DFT results

With PBEsol, we obtain for Li2TaNbO6 (R3) a cell volume per atom of 10.5 A^3/atom.
With LDA, we obtain for Au2AgSn (P-6m2) a cell volume per atom of 20.6 A^3/atom.
Experiment gives Si (Ia-3) a volume of 18.26 Å³/atom (diffraction). With LDA, we obtain for BC8 Si a cell volume per atom of 17.9 A^3/atom.
With PBE, we obtain for Mg3Sn2PbS3Se3 (Cm) a cell volume per atom of 23.4 A^3/atom.
When Ni3Fe (Pm-3m) is measured, the volume is 11.14 Å³/atom (diffraction). With PBE, we obtain for L12 Ni3Fe (Pm-3m) a cell volume per atom of 11.1 A^3/atom.
Calculations on L12 PdAu3 with PET-MAD-S 1.6 (machine-learned potential) yield a cell volume per atom of 17.1 A^3/atom.
When HfO2 (P21/c) is measured, the volume is 11.53 Å³/atom (diffraction). Calculations on m-HfO2 with MACE-MPA-0 (machine-learned potential) yield a cell volume per atom of 11.8 A^3/atom.
Calculations on KWO3 (Pm-3m) with PBEsol yield a cell volume per atom of 12.0 A^3/atom.
Calculations on MnCoFeNi5 (P4/mmm) with PBE yield a cell volume per atom of 11.2 A^3/atom.
With PBEsol, we obtain for Mn2CoPtNi12 (I4/mmm) a cell volume per atom of 11.0 A^3/atom.
With SevenNet-l3i5 (machine-learned potential), we obtain for HgZnSe2 (P3m1) a cell volume per atom of 27.1 A^3/atom.
As measured, NbFe6Ge6 (P6/mmm) has a volume of 13.40 Å³/atom (diffraction). With PET-OMat-S (machine-learned potential), we obtain for NbFe6Ge6 (P6/mmm) a cell volume per atom of 13.5 A^3/atom.
Calculations on HgMg3S2Se2 (P3m1) with r2SCAN yield a cell volume per atom of 25.2 A^3/atom.
Experimentally, SrZrO3 (Pnma) has a volume of 13.79 Å³/atom (diffraction). With PBE, we obtain for SrZrO3 (Imma) a cell volume per atom of 14.2 A^3/atom.
With PBE+D3(BJ), we obtain for Sb4Se3Te3 (Cm) a cell volume per atom of 28.9 A^3/atom.
Calculations on Hg2ZnTe3 (Cc) with PET-MAD-S 1.6 (machine-learned potential) yield a cell volume per atom of 32.9 A^3/atom.
With r2SCAN, we obtain for KNa2SbS4 (I-42m) a cell volume per atom of 25.1 A^3/atom.
With PET-OMat-S (machine-learned potential), we obtain for Ag2CuAl (P3m1) a cell volume per atom of 15.8 A^3/atom.
Measurements on MnSi (P213) find a volume of 11.84 Å³/atom (diffraction). Calculations on B20 MnSi with PET-OMat-S (machine-learned potential) yield a cell volume per atom of 11.6 A^3/atom.
With PBE, we obtain for Ge2Sn4S3Se3 (P2/m) a cell volume per atom of 25.4 A^3/atom.
Calculations on Rb3PtO2 (P42/mnm) with PBE yield a cell volume per atom of 26.4 A^3/atom.
Calculations on CdHg3Se2Te2 (Cmm2) with Stillinger-Weber (force field) yield a cell volume per atom of 30.8 A^3/atom.
With GFN1-xTB (tight binding), we obtain for Al4Ga2NP2As3 (Cm) a cell volume per atom of 20.3 A^3/atom.
Calculations on AlGaN2 (Pmn21) with r2SCAN yield a cell volume per atom of 10.9 A^3/atom.